Simulation summary

Compound; Symmetry; System; Method; Remark; Result; measured
ordered Pb3Hg0.5Zn0.5Se4; P2/m, monoclinic; -; PBE; -; electron effective mass 0.18 m_e; -
TiRhAl2; Pmc21, orthorhombic; -; LDA; doubtful: it includes the strain energy of another functional's geometry; formation energy -0.61 eV/atom; -
Fe6CoNi; P4/mmm, tetragonal; -; PBEsol; doubtful; density of states within about 0.2 eV of the Fermi level 0.849 states/eV per atom; -
Cu2AgSn; Fm-3m, cubic; -; PET-OMat-S (machine-learned potential); -; volume 16.1 Å³/atom; -
wurtzite mercury sulfide; -; -; HSE06; -; theoretical band gap 0.15 eV; HgS (P3221): band gap 2.27 eV (roughly, an optical gap, at an unstated temperature)
Ti2SSe3; -; sheet; HSE03; -; theoretical band gap 0.00 eV; -
CdZnO2; P3m1; -; PBE; -; formation energy -1.17 eV/atom; -
Au2CuAl; P-6m2, hexagonal; at 4 GPa; SCAN; doubtful; density of states within about 0.2 eV of the Fermi level 0.216 states/eV per atom; -
Bi2Te2Se; -; two-dimensional (2D) nanosheet; HSE06@PBE; -; theoretical band gap 1.33 eV; -
GaTa; Cmmm, orthorhombic; -; PBE; -; formation energy -0.12 eV/atom; -
tellurium-I; -; -; AM05; -; bulk modulus 31 GPa; bulk modulus 23 GPa (measurement temperature between 1 and 300 K)
Sn2Ge3Si7; Cm, monoclinic; -1.5% uniaxial strain parallel to [001]; r2SCAN; -; "longest distance from Si to its first shell of neighbours 2.527 Å; mean transverse strain 0.243 %"; -
ordered Cd0.6Hg0.4S0.4Te0.6; Cm, monoclinic; +3% biaxial (001) strain at constant perpendicular cell length; LDA; -; mean in-plane stress, positive in tension 2.945 GPa; -
Ge2InGaTe5; P3m1, trigonal; at 2 GPa; rVV10; -; "lattice constant a 4.220 Å; lattice constant c 16.50 Å; density 6.316 g/cm³; mean distance to the nearest neighbour 2.901 Å; shortest distance from In to its first shell of neighbours 2.915 Å; longest distance from In to its first shell of neighbours 3.131 Å"; -
chalcopyrite In0.5Ga0.5P; -; +1.5% biaxial strain parallel to (001); PET-OMAD-S (machine-learned potential); -; "energy relative to the unstrained cell 3.005 meV/atom; mean in-plane stress, positive in tension 1.385 GPa"; -
ordered Al0.5Ga0.5As; Cm, monoclinic; Cm chemical order, 56% hetero-pairs; PBE; doubtful: it includes the strain energy of another functional's geometry; formation energy -0.40 eV/atom; -
TiTaCo6; P4/mmm, tetragonal; +1.5% biaxial strain parallel to (100); PBE; -; "density of states within about 0.2 eV of the Fermi level 1.093 states/eV per atom; spin polarisation near the Fermi level -66.95 %; largest spin moment on one atom 1.085 μB; energy relative to the unstrained cell 3.527 meV/atom; mean in-plane stress, positive in tension 3.513 GPa"; -
Hg2NaAlAs2; Ibam, orthorhombic; -; MACE-MPA-0 (machine-learned potential); -; volume 26.0 Å³/atom; -
ordered TaTe1.5Se0.5; -; two-dimensional (2D) nanosheet; r2SCAN; -; density of states within about 0.2 eV of the Fermi level 0.631 states/eV per atom; -
Cr2PI; Pmn21, orthorhombic; -; WC; -; theoretical band gap 0.00 eV; -
gold (Au); Im-3m, cubic; -; LDA; doubtful; volume 16.7 Å³/atom; Au (Fm-3m): volume 16.88 Å³/atom (293 K, diffraction)
tetragonal lead titanate; P4mm, tetragonal; +2% biaxial strain parallel to (110); GW (G0W0@PBE); -; theoretical band gap 3.57 eV; -
TlLuTe2; R-3m, rhombohedral; -; PET-OMat-S (machine-learned potential); -; "elastic constant C44 22.70 GPa; Poisson's ratio (Hill average) 0.253; longitudinal speed of sound in a polycrystal 2.695 km/s; transverse speed of sound in a polycrystal 1.549 km/s; elastic Debye temperature 157.7 K"; -
FeCoPdNi; Pmmm, orthorhombic; +1.5% uniaxial strain parallel to [010]; r2SCAN; -; magnetic moment 1.45 μB/atom; unstrained Fe0.25Co0.25Ni0.25Pd0.25 (alloy, Fm-3m): saturation moment per atom 1.478 μB (magnetization isotherm at 50 K)